DFT results

Within r2SCAN+U, tetragonal cobalt manganite (CoMn2O4) in I41/amd is found to have a cell volume per atom of 10.9 Å³/atom.

orthorhombic Ag4Si2Sr in Cmmm was studied in r2SCAN meta-GGA, where its cell volume per atom equals 19.4 Å³/atom.

Within r2SCAN+U+rVV10, monoclinic bismuth dioxide (BiO2) in C2/c is found to have a cell volume per atom of 14.0 Å³/atom. Experimentally, it has a volume of 13.98 Å³/atom (diffraction).

Within r2SCAN+U, CrBO3 in R-3c is found to have a cell volume per atom of 8.7 Å³/atom. As measured, it has a volume of 8.59 Å³/atom (diffraction).

BaPt5Ge2 in Pnma was studied in r2SCAN meta-GGA, where its cell volume per atom equals 18.8 Å³/atom.

rhombohedral O12OsPr6 in R-3 was studied in r2SCAN meta-GGA, where its cell volume per atom equals 15.6 Å³/atom.

monoclinic AgMnO8P2 in P21/c was studied in r2SCAN+U, where its cell volume per atom equals 11.6 Å³/atom.

cubic BaCu3Se3 in Pm-3n was studied in r2SCAN meta-GGA, where its cell volume per atom equals 22.2 Å³/atom.

orthorhombic silver sulfate was studied in r2SCANh, where its cell volume per atom equals 13.7 Å³/atom. Measurements on it find a volume of 13.40 Å³/atom (diffraction).

Within r2SCAN+U, tetragonal Ba5Mn4O21Y8 in I4/m is found to have a cell volume per atom of 14.6 Å³/atom.

γ-indium(III) selenide in P61 was studied in r2SCAN+rVV10, where its cell volume per atom equals 28.9 Å³/atom. As measured, it has a volume of 28.22 Å³/atom (diffraction).

orthorhombic Hf3NZn in Cmcm was studied in r2SCAN+rVV10, where its cell volume per atom equals 16.1 Å³/atom.